At the RPA, on RPBE's structures level, the (111) surface of TiZnAl2 (space group P4/mmm) (sites: 1) shows a H adsorption energy (RPA) of -0.41 eV, a RPA adsorption energy of OH of -1.26 eV and an adsorption energy difference (H minus OH) in the random phase approximation of 0.84 eV.
At the r2SCAN+rVV10 level, ScSn3 (space group Pm-3m) (no spin) shows a mean atomic volume of 23.9 A^3/atom.
According to r2SCAN+rVV10, Fe in an interstitial position in ZnCd2Hg2Te5 (space group I-4m2, No. 119) (remark: with one Hg atom pushed out of its site) has a volume occupied by a single inserted Fe atom of 6.4 Å³.
According to r²SCAN, ZrYSb (space group I4/mmm, No. 139) has a mean atomic volume of 25.4 A^3/atom.
According to r2SCAN+rVV10, BiNbO4 (space group Pnna) has a calculated density of 7.36 g/cc, an energy relative to the most stable decomposition products of -36 meV atom⁻¹ and a cohesive energy of 5.81 eV atom⁻¹. Experiment gives BiNbO4 (phase not stated) a density of 7.297 g/cm³ (from XRD lattice parameters).
According to r2SCAN+rVV10, MgAu2F8 (space group P21/c) has an E_f of -1.93 eV atom⁻¹.
At the r2SCAN+rVV10 level, Sr2CaWO6 (space group I4/m) shows a magnetic moment per atom of 0.00 μB per atom.
At the r2SCAN+rVV10 level, GaZn2LiS4 (space group I-42m, No. 121) shows a magnetic moment per atom of 0.00 μB per atom.
According to r2SCAN+U, MoAlO4 (space group Cmmm, No. 65) has a mean atomic volume of 10.0 A^3/atom.
According to r²SCAN, interstitial S in Y5Zr3N8 (space group R-3m) has a M_tot(host cell + one S atom) − M_tot(host cell) of 0.00 μB.
At the r2SCAN+rVV10 level, SnRb2Te5 (space group I4/mcm, No. 140) shows an E_f of -0.66 eV atom⁻¹.
According to r2SCAN+rVV10, a (0001)-oriented In3Sr surface (space group P63/mmc, No. 194) has a vacuum work function of 3.24 eV.
At the HSE06 level, ordered Bi2Te2.5S0.5 (space group Cm, No. 8) (remark: without spin-orbit coupling) shows a calculated band-gap energy of 0.85 eV.
At the RPBE level, a (0001)-oriented Al5Mn2 surface (space group P63/mmc, No. 194) shows a N adsorption energy (RPBE) of -0.90 eV.
According to r²SCAN, Co2AlSi2 (space group P-3m1) has an E_f of -0.45 eV atom⁻¹.
According to PBEsol, orthorhombic MgGeN2 (space group Pna21) has an E_f of -0.67 eV atom⁻¹.
According to r²SCAN, Ga8InFe3Sc3 (space group Pm-3m, No. 221) (remark: the magnetic order is undecided) has a magnetic moment per atom of 0.00 μB per atom.
According to an optimally tuned hybrid, layered perovskite Ti2Ca3O7 has a calculated band-gap energy of 4.63 eV. When it is measured, the band gap is 3.94 eV (single crystal, 300 K, optical absorption).
At the r2SCAN+rVV10 level, a (110)-oriented Mg2TeO5 surface (space group Cmcm, No. 63) shows a surface energy of 0.97 J/m².
According to r2SCAN+rVV10, Pd15OsLa16Sb32 (space group I-42m, No. 121) has a calculated density of 8.02 g/cc, an energy relative to the most stable decomposition products of 24 meV atom⁻¹, a cohesive energy of 4.59 eV atom⁻¹ and a density of states at the Fermi energy of 0.57 per eV per atom.
At the r2SCAN, from the Fermi surface level, LaCu (space group Pnma) shows a direction-averaged plasma frequency of 2.47 eV.
According to r²SCAN, Ga3Ni4Mg2 (space group Cmce, No. 64) has an E_f of -0.31 eV atom⁻¹.
According to r²SCAN, N in an interstitial position in Pt3Co13 (space group P-6m2, No. 187) has a N–host binding energy for a single guest atom of -0.52 eV, a volume occupied by a single inserted N atom of 6.0 Å³ and a M_tot(host cell + one N atom) − M_tot(host cell) of -0.15 μB.
According to r2SCANh, ZnCdSi2P4 (space group I-4, No. 82) has an E_f of -0.35 eV atom⁻¹.